Computed values

Task: estimate the HSE06+D3(BJ) result for SnPt3S8 (P-3m1).
Answer: calculated bandgap energy 1.18 eV

Task: estimate the HSE06 result for Ge2Zn2SeTe3 (P3m1) (fixed Sn2Zn2SeTe3 cell).
Answer: calculated bandgap energy 0.67 eV

Task: estimate the GW (G₀W₀@PBE) result for MgZn3O4 (Pm) (uniaxially strained by +1.5% along [001]).
Answer: calculated bandgap energy 2.56 eV
Experimentally, MgZn3O4 (alloy, P63mc) has a band gap of 3.83 eV (film, optical absorption).

Task: estimate the r²SCANh result for C8H6N2O2S4 (P-1) (under an applied pressure of 6 GPa).
Answer: calculated bandgap energy 1.18 eV

Task: estimate the HSE06 result for Nb2CoAl3 (R-3m).
Answer: calculated bandgap energy 0.00 eV

Q: What does PBEsol give for Cu6SnMoS8 (F-43m)?
A: The calculated bandgap energy is 0.47 eV.

Q: What does TASK give for Zr3Pt2Si4 (C2/m)?
A: The calculated bandgap energy is 0.00 eV.

Task: estimate the r2SCAN result for CdI2-type SiS2 (P-3m1) (at 8 GPa).
Answer: calculated bandgap energy 1.21 eV

Q: What does PBEsol+SOC give for Zr2PbB (R-3m)?
A: The calculated bandgap energy is 0.00 eV.

Q: What does WC give for AgZrPd2 (P63/mmc)?
A: The calculated bandgap energy is 0.00 eV.

Q: What does AM05 give for MgNbRh2 (Fm-3m) (on the lattice of MgNbFe2)?
A: The calculated bandgap energy is 0.00 eV.

Task: estimate the HSE06 result for LaAg3Sb2 (P-3m1) (+2.25% shear strain between [1-100] and [11-20]) (remark: doubtful: the gap is so narrow that the bands may be crossed or inverted).
Answer: calculated bandgap energy 0.09 eV

Q: What does HSE06 give for Zn2Hg2SeTe3 (P3m1)?
A: The calculated bandgap energy is 0.39 eV.

Q: What does TM give for C11b Cr2Al (+1.5% axial strain along [001] at fixed cross-section)?
A: The calculated bandgap energy is 0.00 eV.

Task: estimate the LDA result for RbBiH6 (Pmmm) (under an applied pressure of 2.5 GPa).
Answer: calculated bandgap energy 0.00 eV

Q: What does DD-r²SCANH give for C12O12Ru4S4 (I-43m) (under an applied pressure of 1.5 GPa)?
A: The calculated bandgap energy is 4.53 eV.

Q: What does r2SCAN give for Hg3Mg2Te5 (R-3m)?
A: The calculated bandgap energy is 0.00 eV.

Q: What does PBEsol give for Mo2N (dimolybdenum nitride) (I41/amd) (+3.6% [110]/[001] shear strain)?
A: The calculated bandgap energy is 0.00 eV.
When unstrained Mo2N (phase not stated) is measured, the band gap is 0 eV (a metal, no gap).

Task: estimate the PBEsol result for IrAl8 (I4/mmm).
Answer: calculated bandgap energy 0.00 eV

Q: What does r2SCAN give for Ta2Nb2VC5 (R3m) (+1.5% equibiaxial strain in (0001))?
A: The calculated bandgap energy is 0.00 eV.

Q: What does PBEsol give for Fe2Co3Cu3 (P-4m2) (uniaxially strained by -1% along [110])?
A: The calculated bandgap energy is 0.00 eV.

Q: What does HISS give for zincblende zinc telluride (+3.6% [110]/[001] shear strain)?
A: The calculated bandgap energy is 2.51 eV.
Measurements on unstrained ZnTe (F-43m) find a band gap of 2.26 eV.

Task: estimate the HSE06 result for Mn4FeRu3Ni4Al4 (P-43m).
Answer: calculated bandgap energy 0.00 eV

Task: estimate the r2SCAN result for TaCo2Al (Fm-3m) (-1% biaxial strain in the (110) plane).
Answer: calculated bandgap energy 0.00 eV